Calculated properties

According to HSE06@PBE, WMoO6 [Cmcm] (Cmcm order with 100% unlike pairs) (remark: doubtful: the cells may differ in a second way, such as a distortion that only some of them made, so their differences needn't come from the stated change) has a calculated energy band gap of 1.49 eV.
According to GW (G₀W₀@PBE), Ge2SSe [P21/m] (-2.4% uniaxial strain along [100], other dimensions held) has a calculated energy band gap of 0.96 eV. When unstrained Ge2SSe (alloy, Pnma) is measured, the band gap is 1.28 eV (optical absorption).
At the LDA level, CaCdZnSb2 [P3m1] (-1% biaxial strain in the (0001) plane) shows a calculated energy band gap of 0.00 eV.
At the HSE06@PBE level, Sn3GeO8 [P2] shows a calculated energy band gap of 3.03 eV.
According to HSE06@PBE, trigonal In$_{2}$Ga$_{2}$SSe$_{3}$ [P3m1, #156] (ε$_{biax}$ = -1.5% in the (0001) plane, all other strains zero) has a calculated energy band gap of 1.38 eV.
At the GGA-PBEsol level, tetragonal Ba$_{2}$CaWO$_{6}$ [I4/m, #87] ((110) biaxial strain, ε = -3%) shows a calculated energy band gap of 2.86 eV. Experimentally, unstrained Ba2CaWO6 (I4/m) has a band gap of 3.6 eV (powder, diffuse reflectance).
According to GGA-PBE, cubic K2SnCl6 [Fm-3m] has a calculated energy band gap of 2.45 eV.
According to HSE06@PBE, orthorhombic CdMgZn$_{2}$Te$_{4}$ [Pmm2, #25] (+1.5% strain applied along the [010] axis) has a calculated energy band gap of 1.81 eV.
At the GGA-PBE level, cubic Si$_{7}$Ge [P$\bar{4}$3m, #215] shows a calculated energy band gap of 0.42 eV.
At the GGA-PBE level, rhombohedral Ta$_{5}$Al$_{2}$C$_{3}$ [R$\bar{3}$m, #166] (at a pressure of 8 GPa) shows a calculated energy band gap of 0.00 eV.
At the HSE06 level, cubic Li$_{2}$CuSb [F$\bar{4}$3m, #216] ((001) biaxial strain, ε = +1%) shows a calculated energy band gap of 0.93 eV.
According to revPBE, Li2WO4 [Fd-3m] (+2.4% biaxial strain in the (001) plane) has a calculated energy band gap of 4.66 eV. When unstrained Li2WO4 (R-3) is measured, the optical gap is 4.1 eV (direct allowed Tauc fit, UV-Vis Kubelka-Munk Tauc plot).